Calculated properties

Within GGA-PBE, F on the O site (F_O) (next to 2 Hf and 1 Ti) in hafnium titanate (HfTiO4) (I-4m2) (1 in 20) is found to have a lattice constant a of 3.952 Å, a lattice constant c of 10.19 Å, a mean distance from the doped site to its 3 nearest neighbours of 2.272 Å and a change in volume per atom of 1.940 %. Within GGA-PBE, AlAs4Ga2In (R3m) is found to have a lattice constant a of 4.140 Å and a lattice constant c of 40.63 Å. A sheet of germanium monosulfide (GeS) was studied in GGA-PBE, where its lattice constant a equals 3.631 Å, its lattice constant b equals 4.537 Å, its mean distance to the nearest neighbour equals 2.424 Å, its height between the outermost atoms equals 2.572 Å and its mean distance from S to its 3 nearest neighbours equals 2.447 Å. Within GGA-PBE, ClCu2I (Pmc21) is found to have a lattice constant a of 4.099 Å, a lattice constant b of 6.950 Å, a lattice constant c of 6.687 Å, a density of 5.046 g/cm³, a mean distance to the nearest neighbour of 2.428 Å and a shortest distance between two atoms of 2.354 Å. Bi on the Ge site (Bi_Ge) in GeSi (P3m1) (1 in 18) was studied in GGA-PBEsol, where its lattice constant a equals 3.955 Å, its lattice constant c equals 6.449 Å, its mean distance from the doped site to its 4 nearest neighbours equals 2.649 Å and its change in volume per atom equals 1.982 %. Al5InN6 (C2/m) was studied in GGA-PBEsol, where its lattice constant a equals 5.113 Å, its lattice constant b equals 8.866 Å, its lattice constant c equals 5.106 Å, its density equals 5.079 g/cm³, its mean distance to the nearest neighbour equals 2.007 Å and its β of the conventional cell equals 109.5 °. Experiment gives FeB (Pnma) a = 5.493 Å (polycrystal, XRD, on the paper's own axes). β-iron monoboride was studied in GGA-PBE, where its lattice constant a equals 5.409 Å, its lattice constant b equals 2.946 Å and its lattice constant c equals 3.991 Å. Ba2O6SnZr (P4/mmm) was studied in GGA-PBEsol, where its lattice constant a equals 4.175 Å, its lattice constant c equals 8.278 Å, its density equals 6.683 g/cm³, its mean distance to the nearest neighbour equals 2.243 Å and its mean distance from Sn to its 6 nearest neighbours equals 2.075 Å. Within GGA-PBEsol, Cu substituting for Co in RhCo (R-3m) (1 in 16) is found to have a lattice constant a of 2.606 Å, a lattice constant c of 12.50 Å, a mean distance from the doped site to its 12 nearest neighbours of 2.608 Å and a change in volume per atom of 0.250 %. Al on the Fe site (Al_Fe) in B2FeV (Amm2) (1 in 7) was studied in GGA-PBE, where its lattice constant a equals 2.942 Å, its lattice constant b equals 3.042 Å, its lattice constant c equals 7.788 Å, its mean distance from the doped site to its 7 nearest neighbours equals 2.273 Å and its change in volume per atom equals 1.128 %. Within GGA-PBE, Nb on the Ti site (Nb_Ti) in BST50 (BaSrTi2O6) (I4mm) (1 in 6) is found to have a lattice constant a of 5.658 Å, a lattice constant c of 8.017 Å, a mean distance from the doped site to its 5 nearest neighbours of 2.004 Å and a change in volume per atom of 0.116 %. magnesium metagermanate (MgGeO3) (R32) was studied in GGA-PBEsol, where its lattice constant a equals 5.012 Å and its lattice constant c equals 13.36 Å. Sn on a lattice site (Sn_In) (site 2 of 2) in indium (In) (P63/mmc) (25% Sn) was studied in GGA-PBE, where its lattice constant a equals 3.375 Å, its lattice constant c equals 11.25 Å, its mean distance from the doped site to its 12 nearest neighbours equals 3.393 Å and its change in volume per atom equals 0.651 %. Within GGA-PBE, Ti on the Ta site (Ti_Ta) in tantalum tetratelluride (TaTe4) (C2/c) (1 in 6) is found to have a lattice constant a of 9.383 Å, a lattice constant b of 9.391 Å, a lattice constant c of 6.935 Å, a mean distance from the doped site to its 8 nearest neighbours of 2.884 Å and a change in volume per atom of 0.072 %. Zn on the Al site (Zn_Al) in Al2Ga3InP6 (Pmm2) (1 in 4) was studied in GGA-PBEsol, where its lattice constant a equals 3.881 Å, its lattice constant b equals 11.62 Å, its lattice constant c equals 5.560 Å, its mean distance from the doped site to its 4 nearest neighbours equals 2.345 Å and its change in volume per atom equals -0.614 %. Within GGA-PBE, HfMgN2 (I-42d) is found to have a lattice constant a of 4.850 Å and a lattice constant c of 9.690 Å. S4Se2W3 (P3m1) was studied in PBE+D3(BJ), where its lattice constant a equals 3.199 Å and its lattice constant c equals 18.47 Å. In the lab, Cl4Cs6O (R-3c) shows a = 13.247, c = 16.58 Å (diffraction). Cl4Cs6O (R-3c) was studied in GGA-PBEsol, where its lattice constant a equals 13.13 Å, its lattice constant c equals 16.52 Å, its density equals 3.861 g/cm³, its mean distance to the nearest neighbour equals 3.052 Å and its mean distance from Cl to its 6 nearest neighbours equals 3.496 Å. BaHfN2 (R3m) was studied in GGA-PBEsol, where its lattice constant a equals 3.635 Å, its lattice constant c equals 20.32 Å, its density equals 7.367 g/cm³, its mean distance to the nearest neighbour equals 2.133 Å and its shortest distance between two atoms equals 1.940 Å. I substituting for Te (next to 3 Nb) in NbWTe4 (P-6m2) (1 in 16) was studied in rev-vdW-DF2, where its lattice constant a equals 3.599 Å, its lattice constant c equals 14.03 Å, its mean distance from the doped site to its 3 nearest neighbours equals 2.858 Å and its change in volume per atom equals 0.859 %. Within GGA-PBEsol, Sr2HfRuO6 (I4/m) is found to have a lattice constant a of 5.605 Å and a lattice constant c of 8.032 Å. B on the C site (B_C) in 3C-silicon carbide (F-43m) (1 in 16) was studied in GGA-PBE, where its lattice constant a equals 4.408 Å, its mean distance from the doped site to its 4 nearest neighbours equals 1.952 Å and its change in volume per atom equals 1.393 %. Within GGA-PBEsol, Y on the Sr site (Y_Sr) in cubic strontium titanate (Pm-3m) (1 in 8) is found to have a lattice constant a of 3.888 Å, a mean distance from the doped site to its 12 nearest neighbours of 2.670 Å and a change in volume per atom of -0.592 %. N on the C site (N_C) in B3 titanium carbide (12.5% N) was studied in GGA-PBEsol, where its lattice constant a equals 4.663 Å, its mean distance from the doped site to its 4 nearest neighbours equals 2.003 Å and its change in volume per atom equals -1.345 %. Within GGA-PBE, Ge3N8Si3 (R-3m) is found to have a lattice constant a of 5.704 Å and a lattice constant c of 13.96 Å. Within r2SCAN+rVV10, Mo3O12W (Amm2) is found to have a lattice constant a of 7.480 Å, a lattice constant b of 3.754 Å, a lattice constant c of 13.93 Å, a density of 5.637 g/cm³, a mean distance to the nearest neighbour of 1.797 Å and a mean spacing of the layers of 6.963 Å. Within r²SCAN, AsGa4P3 (Amm2) is found to have a lattice constant a of 3.894 Å, a lattice constant b of 7.784 Å and a lattice constant c of 11.00 Å. IrPtSi2 (P21/m) was studied in GGA-PBEsol, where its lattice constant a equals 5.420 Å, its lattice constant b equals 3.550 Å, its lattice constant c equals 6.034 Å, its density equals 12.69 g/cm³, its mean distance to the nearest neighbour equals 2.408 Å and its β of the conventional cell equals 90.60 °. Within GGA-PBEsol, Co4MoNb (F-43m) is found to have a lattice constant a of 6.596 Å. C2NbTa (P4/mmm) was studied in LDA, where its lattice constant a equals 3.134 Å, its lattice constant c equals 4.416 Å, its density equals 11.40 g/cm³, its mean distance to the nearest neighbour equals 2.208 Å and its shortest distance between two atoms equals 2.208 Å. Within GGA-PBEsol, B2MnMoO6 (R-3) is found to have a lattice constant a of 4.715 Å and a lattice constant c of 15.01 Å. In experiments on CaCoO6Si2 (C2/c), a = 9.806, b = 8.95, c = 5.243 Å (single crystal, single-crystal X-ray diffraction, on the paper's own axes). CaCoO6Si2 (C2/c) was studied in GGA-PBEsol, where its lattice constant a equals 9.871 Å, its lattice constant b equals 8.839 Å and its lattice constant c equals 5.187 Å.